Calculated properties

lanthanum oxybromide [No. 129] was studied in HSE06, where its computed band gap equals 5.29 eV. Measurements on LaOBr (P4/nmm) find an optical gap of 5.35 eV (powder, diffuse reflectance edge).
sodium cyanate [No. 160] was studied in HSE06, where its computed band gap equals 5.93 eV.
Within HSE06, RbBaAs [P63/mmc] is found to have a computed band gap of 1.16 eV.
Bi2CdGeO6 [No. 9] was studied in HSE06, where its computed band gap equals 4.09 eV.
Within r²SCAN, TlAlO2 [No. 167] is found to have a computed band gap of 2.99 eV.
Within DD-r²SCANH with spin-orbit coupling, KPb2Ta3O10 [No. 123] is found to have a computed band gap of 3.89 eV.
Within HSE06, ordered ZnTe0.25S0.75 [No. 215] is found to have a computed band gap of 2.29 eV.
LiW2N4H3 [No. 156] was studied in HSE06, where its computed band gap equals 1.45 eV.